{"formula": "SrCa3Pb2Sn2O12", "sg": "P1", "xc": "optB86b-vdW", "remark": "doubtful: it includes the strain energy of another functional's geometry", "formation enthalpy [eV atom⁻¹]": -2.3}
{"formula": "CSe2 (carbon diselenide)", "sg": "Pa-3", "xc": "HSE06+D3", "mass density [g/cm^3]": 2.726, "⟨dNN⟩ [Å]": 1.687, "a [Å]": 7.453, "mean radius of the first coordination shell around the selenium site [Å]": 1.687}
{"formula": "ZnIr2Ga", "sg": "Fm-3m", "xc": "r2SCAN", "DOS within ~0.2 eV of EF [states/eV per atom]": 0.217, "average Fermi velocity [10⁵ m/s]": 10.79}
{"formula": "Sc2N", "sg": "P63mc", "xc": "PET-OMAD-S (machine-learned potential)", "remark": "without LO-TO splitting", "maximum zone-center phonon frequency (no LO-TO splitting) [cm⁻¹]": 495}
{"formula": "Sr2CuInO3S", "sg": "P4/nmm", "xc": "DSH", "calculated Eg^dir [eV]": 3.016, "measured": "band gap = 2.29 eV (powder, diffuse reflectance)"}
{"formula": "Hg2SSe", "sg": "Pmn21", "xc": "PET-OMat-S (machine-learned potential)", "Voigt–Reuss–Hill shear modulus [GPa]": 15.25, "Hill Young's modulus EH [GPa]": 41.01, "Voigt-Reuss-Hill Poisson ratio ν_VRH": 0.345, "polycrystalline longitudinal sound velocity [km s⁻¹]": 2.954, "transverse sound velocity vt of the polycrystalline aggregate [km s⁻¹]": 1.438, "Debye temperature derived from elastic moduli [K]": 156.8}
{"formula": "SnGeSi", "sg": "Imm2", "xc": "HSE06", "remark": "doubtful: it relaxed to a cell whose proportions differ from the given one's by over 8%", "calculated bandgap [eV]": 0.0}
{"formula": "Hf3Si2", "sg": "P4/mbm", "case": "-3% biaxial strain parallel to (110), zero out-of-plane strain", "xc": "PBEsol", "remark": "without LO-TO splitting", "maximum zone-center phonon frequency (no LO-TO splitting) [cm⁻¹]": 478}
{"formula": "AlSiO3", "sg": "P-31m", "xc": "MS-B86bl", "formation enthalpy [eV atom⁻¹]": -2.6}
{"formula": "GeSi2", "sg": "Imma", "case": "uniaxially strained by +1% along [010], zero transverse strain", "xc": "r2SCAN", "strain energy per atom [meV per atom]": 1.115, "stress along the uniaxial loading direction (positive for tension) [GPa]": 1.803}
{"formula": "Y2PtCd", "sg": "Fm-3m", "xc": "PET-OMAD-S (machine-learned potential)", "formation enthalpy [eV atom⁻¹]": -0.8}
{"formula": "zinc-blende GaAs", "sg": "F-43m", "xc": "GFN1-xTB (tight binding)", "atomic volume [Å3/atom]": 24, "measured": "volume = 22.59 Å³/atom (diffraction)"}
{"formula": "LiIBr2", "sg": "P63/mmc", "case": "-1% axial strain in the [1-100] direction", "xc": "HSE06", "calculated Eg^dir [eV]": 1.718}
{"formula": "SrLuO4", "sg": "Cm", "xc": "HSE06", "remark": "doubtful: a missing or small moment may come from starting with too little spin, or none", "DOS within ~0.2 eV of EF [states/eV per atom]": 0.321}
{"formula": "Ag2SnH6", "sg": "P-3m1", "xc": "HSE06", "remark": "doubtful: it relaxed to a cell whose proportions differ from the given one's by over 8%", "wavenumber of the lowest-lying optical phonon at the Brillouin zone centre (negative if imaginary) [cm⁻¹]": -150.0}
{"formula": "EuAl2GaSi", "sg": "I4mm", "xc": "PBEsol", "DOS within ~0.2 eV of EF [states/eV per atom]": 0.549, "spin polarisation in the vicinity of the Fermi level [%]": 32.10, "Voigt–Reuss–Hill shear modulus [GPa]": 28.87, "Hill Young's modulus EH [GPa]": 76.50, "elastic tensor component C11 [GPa]": 98.42, "elastic tensor component C12 [GPa]": 59.12}
{"formula": "Hf2CCd", "sg": "R3m", "case": "at the lattice parameters of Hf2CSn", "xc": "PBEsol", "phonon resistivity ρph perpendicular to c at T = 300 K [μΩ-cm]": 29.29, "e-ph resistivity at 300 K (I ∥ c) [μΩ-cm]": 103.9, "electron-phonon coupling strength λ": 0.582, "electron mean free path at 300 K [nm]": 4.567}
{"formula": "AlZr2Au3", "sg": "P4/mmm", "xc": "PBEsol", "mass density [g/cm^3]": 12.41, "⟨dNN⟩ [Å]": 2.830, "a [Å]": 3.080, "lattice parameter c [Å]": 11.29, "⟨dNN⟩ (Al site, 12-fold coordination) [Å]": 2.828}
{"formula": "Y3Ga2InN6", "sg": "C2/m", "xc": "HSE06", "remark": "without LO-TO splitting", "maximum zone-center phonon frequency (no LO-TO splitting) [cm⁻¹]": 681}
{"formula": "V3Mo2", "sg": "R-3m", "case": "-1.5% axial strain in the [0001] direction", "xc": "r2SCAN", "a [Å]": 4.266, "lattice parameter c [Å]": 13.40, "mass density [g/cm^3]": 8.134, "⟨dNN⟩ [Å]": 2.605, "minimum first-shell distance around Mo [Å]": 2.599, "longest Mo–X distance (X = first-shell neighbor) [Å]": 2.668}
{"formula": "B6P2AsSb3", "sg": "P3m1", "xc": "r²SCAN0", "calculated bandgap [eV]": 1.6}
{"formula": "CuAuCdGeTe4", "sg": "I-4", "xc": "r2SCAN", "remark": "without LO-TO splitting", "maximum zone-center phonon frequency (no LO-TO splitting) [cm⁻¹]": 214}
{"formula": "Pb3SnS4", "sg": "R-3m", "case": "+2.4% isotropic strain within the (0001) plane", "xc": "vdW-DF-cx", "calculated bandgap [eV]": 0.0}
{"formula": "MgIrGa", "sg": "I4mm", "xc": "r2SCAN", "remark": "doubtful: differences from other cells or methods may come from unequal k-meshes, smearings or other settings; without LO-TO splitting", "maximum zone-center phonon frequency (no LO-TO splitting) [cm⁻¹]": 326}